- ordered Hg₀.₂₅Cd₀.₇₅S₀.₇₅Te₀.₂₅ in R3m, rhombohedral: SevenNet-l3i5 (machine-learned potential) bulk modulus 46 GPa
- Lu2CrO6 in I-42m: rev-vdW-DF2+U average electron effective mass 1.56 m0
- As2 Ba1 Ti1 in P6₃/mmc, hexagonal, +3.6% (0001) biaxial strain, out-of-plane dimension fixed: PBEsol density of electronic states g(E) within roughly 0.2 eV on either side of the Fermi level 0.324 states/eV per atom, E_strain 24.31 meV atom⁻¹, mean biaxial stress (tension positive) 4.288 GPa
- Cs1 Na2 Nb1 O4 in I4̄2m, tetragonal: BLYP+D3(BJ) static dielectric constant κ 6.3
- In1 S3 Sb1 in Cmc2₁, orthorhombic, +1.2% strain applied along the [010] axis: r²SCAN+D3(BJ) average volume per atom 23.9 Å³ per atom
- Mo1 Rh2 in P6₃/mmc, hexagonal: N12 average volume per atom 14.4 Å³ per atom
- Al2 Ba1 Se6 Si1 in P1, triclinic: r²SCAN+D3(BJ)-ATM theoretical bandgap 2.83 eV
- ordered Ba₀.₅Sr₁.₅N₂Cl in P1, triclinic: r²SCAN+D3(BJ)-ATM density of electronic states g(E) within roughly 0.4 eV on either side of the Fermi level 0.381 states/eV per atom, ΔE_mix vs. C2/c Sr₂N₂Cl and C2/c Ba₂N₂Cl 8.242 meV atom⁻¹
- FeCu3C6N6 in P-31m: PBEsol (remark: without LO-TO splitting) highest Γ-point phonon frequency 2167 cm⁻¹
- Ag2 Au1 Mn1 S4 in I4̄2m, tetragonal, ε_biax = +0.5% in the (001) plane: HSE06 (remark: without LO-TO splitting) highest Γ-point phonon frequency 328 cm⁻¹
- CaMg3H4N4 in P2: MACE-MPA-0 (machine-learned potential) lowest optical phonon frequency at Γ (imaginary shown as negative) 172.4 cm⁻¹
- h-BN, +0.5% strain applied along the [112̄0] axis: rev-vdW-DF2 (remark: without LO-TO splitting) highest Γ-point phonon frequency 1333 cm⁻¹; vs lab value: unstrained BN (hexagonal, AA' stacking, P63/mmc): highest zone-centre phonon = 1366 cm⁻¹ (Raman spectroscopy)
- C2 Hg1 N2 in I4̄2d, tetragonal, at a pressure of 1.5 GPa: rVV10 theoretical bandgap 4.41 eV
- BaCaS2 in P63/mmc: N12 lowest optical phonon frequency at Γ (imaginary shown as negative) 64.34 cm⁻¹, ε∞ (isotropic average) 4.924, direction-averaged n(0) 2.219, optical birefringence (extraordinary minus ordinary) 0.087
- β-BaHfP₂O₈: SOGGA11 (remark: without LO-TO splitting) highest Γ-point phonon frequency 1170 cm⁻¹
- LiScBr4 in P2/m: optB88-vdW (remark: doubtful) directionally averaged hole effective mass (harmonic mean) 1.184 m0